Computed values

Within vdW-DF3-opt1, ordered Sn0.4Si0.2Ge0.4 in R3m (pressurized to 6 GPa) is found to have an electronic density of states near the Fermi level (within about 0.2 eV) of 0.120 states/eV per atom.
TiBiS2 (titanium bismuth sulfide) in P-6m2 (constrained to the TiBiSe2 lattice) was studied in HSE, where its frequency of the lowest Γ-point optical mode (negative values denote imaginary frequencies) equals -69.78 cm-1.
Ti3Ag in Pm-3n was studied in PET-MAD-S 1.6 (machine-learned potential), where its volume per atom equals 17 Å³/atom. As measured, Ti3Ag (P4/mmm) has a volume of 17.31 Å³/atom (diffraction).
Within r²SCAN, the Pt-Pd-Ni compound PtPdNi4 in F-43m (remark: doubtful) is found to have a net magnetic moment μ of 0.6 μ_B/atom.
Li2CaOSe in P4/mmm was studied in GGA-PBEsol, where its volume per atom equals 15 Å³/atom.
Within r2SCAN+D3(BJ), ordered Al0.25In0.75OCl in Fmm2 is found to have a mass density of 4.357 g/cm3, a mean distance to the closest neighbouring atom of 2.152 Å, a length of lattice vector a of 6.908 Å, a unit-cell parameter b of 7.870 Å, a lattice parameter c of 16.19 Å and an In–neighbour distance averaged over the 6 closest atoms of 2.290 Å.
AlB3N4 in P-4m2 was studied in HSE, where its computed lowest direct bandgap equals 4.819 eV.
Within r²SCAN, In5GaAs3PSb2 in P1 (+2.4% biaxial strain in the (010) plane, other dimensions held) is found to have a strain energy of 11.55 meV atom⁻¹ and a mean in-plane stress (negative in compression) of 2.565 GPa.
Within r²SCAN, the V-Cu compound VCu3 in Fm-3m is found to have a frequency of the lowest Γ-point optical mode (negative values denote imaginary frequencies) of 181.9 cm-1.
BiLaO2Se in I4mm was studied in LDA, where its computed band gap equals 1.5 eV.
ordered Ba2PI0.5Br0.5 in P2/m was studied in r²SCAN, where its length of lattice vector a equals 8.195 Å, its unit-cell parameter b equals 4.732 Å, its lattice parameter c equals 8.565 Å, its mass density equals 4.316 g/cm3, its mean distance to the closest neighbouring atom equals 3.299 Å and its conventional unit-cell parameter β equals 108.6 °.
ordered BaTe0.25Se0.75 in R-3m was studied in AM05, where its harmonic mean of the directional hole effective masses equals 0.596 m_e.
Within HSE, AlGaNP in R3m is found to have an electronic density of states near the Fermi level (within about 0.2 eV) of 0.030 states/eV per atom, a GH of 68.15 GPa, an isotropic Young's modulus in the Voigt–Reuss–Hill (VRH) scheme of 172.1 GPa, a c11 of 214.3 GPa, a c12 of 66.47 GPa and a c13 of 61.81 GPa.
the Au-Ag compound Au3Ag2 in C2/m was studied in r2SCAN+rVV10, where its volume per atom equals 17 Å³/atom.
Within MS-PBEl, rock-salt YSb in Fm-3m is found to have an electronic density of states near the Fermi level (within about 0.4 eV) of 0.130 states/eV per atom.
the Mn-Re-Rh-Al compound MnReRh4Al6 in I4/mmm was studied in PBEsol+SOC, where its electronic density of states near the Fermi level (within about 0.4 eV) equals 0.400 states/eV per atom, its largest local magnetic moment (spin contribution) equals 2.684 μB and its maximum absolute local orbital moment equals 0.112 μB.
Within PBE0@PBE, Ba2AsCl in R-3m is found to have a computed band gap of 2.4 eV.
Be2SnZn2S5 (beryllium tin zinc sulfide) in Imm2 was studied in MGGAC, where its CBM effective mass equals 0.39 m_e.
Within GGA-PBEsol, Mn8FeCoGa2 in P-1 (remark: doubtful) is found to have a bulk modulus K of 190 GPa.
PbSiGe2 in C2/m (uniaxially strained by +1% along [010]) was studied in GGA-PBEsol (remark: without LO-TO splitting), where its top zone-centre optical mode equals 365 cm-1.
Within GAM, LiNO2 in Imm2 is found to have a volume per atom of 11 Å³/atom.
Within GGA-PBEsol, ScCuS2 (scandium copper sulfide) in P-42_1m is found to have a volume per atom of 17 Å³/atom. When ScCuS2 (P3m1) is measured, the volume is 18.40 Å³/atom (diffraction).
Within HSE06+D3(BJ), B2S2Te9 in C2 is found to have an E_form of 0.2 eV atom⁻¹.
Within GGA-PBEsol, ordered AlP0.4As0.6 in I-4m2 (+2% biaxial strain parallel to (110)) is found to have a volume per atom of 22 Å³/atom.
ordered In0.25Ga0.25Al0.5Sb in P-42m was studied in OFR2, where its E_form equals -0.2 eV atom⁻¹.
La2CoCuC (lanthanum cobalt copper carbide) in P4/mmm was studied in r2SCAN+rVV10, where its E_form equals -0.2 eV atom⁻¹.
the Mn-Pt compound MnPt5 in Cmmm was studied in GGA-PBEsol, where its volume per atom equals 15 Å³/atom.
wurtzite MgSe (+2.4% (10-10) biaxial strain, out-of-plane dimension fixed) was studied in SOGGA11, where its strain energy equals 7.517 meV atom⁻¹ and its mean in-plane stress (negative in compression) equals 1.835 GPa.
Within LDA, ZrTeHI in R3m is found to have a CBM effective mass of 0.61 m_e.
Within optPBE-vdW, SrMgAu2In2 in P-3m1 is found to have a volume per atom of 25 Å³/atom.
Within r²SCAN, Zn2PCl2 in C2/m is found to have an E_form of -0.9 eV atom⁻¹.
InGa3Al2Sb6 (indium gallium aluminum antimonide) in P3m1 was studied in PET-OMat-S (machine-learned potential), where its volume per atom equals 31 Å³/atom.